Simulation summary

With r²SCAN, we obtain for the (001) surface of ZnSnO3 (C2/m) (5.9 Å film) a calculated direct gap Eg,dir of 2.648 eV. In experiments on bulk ZnSnO3 (R-3), the optical gap is 3.7 eV (at an unstated temperature, by optical absorption).

Calculations on the (110) face of zinc telluride (ZnTe) (thickness t = 13.1 Å) with HSE06@PBE yield a calculated direct gap Eg,dir of 2.303 eV. In experiments on bulk ZnTe (zinc blende, F-43m), the band gap is 2.25 eV.

With HSE06@PBE, we obtain for the (010) surface of InAlN2 (Cm) (5.0 Å film) a calculated direct gap Eg,dir of 1.828 eV. In the lab, Al0.5In0.5N (alloy, wurtzite, P63mc) shows an optical gap of 2.56 eV (film, sputtered on sapphire, degenerate n-type 10^20-10^21 cm-3, Burstein-Moss shifted).

With HSE06@PBE, we obtain for the (11-20) face of rubidium hexafluoroarsenate (RbAsF6) (#148) (thickness t = 11.4 Å) a calculated direct gap Eg,dir of 8.084 eV.

Calculations on the (0001) face of InScO3 (#148) (thickness t = 18.9 Å) with HSE yield a calculated direct gap Eg,dir of 4.713 eV.

With PBE0@PBE, we obtain for the (11-20) surface of MgCdSSe (P3m1) (12.5 Å film) a calculated direct gap Eg,dir of 3.442 eV.

Calculations on the (110) face of SnPbO2 (#74) (thickness t = 7.9 Å) with HSE06@PBE yield a calculated direct gap Eg,dir of 2.604 eV.

Calculations on Y2O2Te (I4/mmm) with HSE yield a calculated direct gap Eg,dir of 3.124 eV.

With HSE06@PBE, we obtain for an isolated sheet of BiYI6 (#146) (1L nanosheet) a calculated direct gap Eg,dir of 3.970 eV.

Calculations on an isolated sheet of ordered Cd0.5Mg0.5Cl2 (#12) (1L nanosheet) with PBE0 yield a calculated direct gap Eg,dir of 6.429 eV.

With GLLB-SC, we obtain for δ-GaSe (P63mc) a calculated direct gap Eg,dir of 1.529 eV. Measurements on GaSe (P63mc) find a band gap of 3.0 eV (film, 2 layers, 77 K, scanning tunnelling spectroscopy).

Calculations on the (001) face of rutile tin dioxide (#136) (thickness t = 4.8 Å) with revPBE yield a calculated direct gap Eg,dir of 0.700 eV. In the lab, SnO2 (P42/mnm) shows a band gap of 3.6 eV (n-type).